- La2OsRhSi4 (space group Amm2, orthorhombic): r2SCAN meta-GGA density of states within about 0.2 eV of the Fermi energy 0.405 states/eV per atom
- CdI2-type magnesium diiodide: r2SCAN+rVV10 (remark: without LO-TO splitting) top zone-centre optical mode 263 cm⁻¹
- Cu3AsS4 (space group Pc, monoclinic): GGA-PBEsol volume per atom 17.8 Å³/atom [observed: Cu3AsS4 (Pmn21): volume 18.27 Å³/atom (diffraction)]
- C4H10Se (space group P21), at 3 GPa: r2SCAN+D3(BJ) electron band mass 0.95 m_0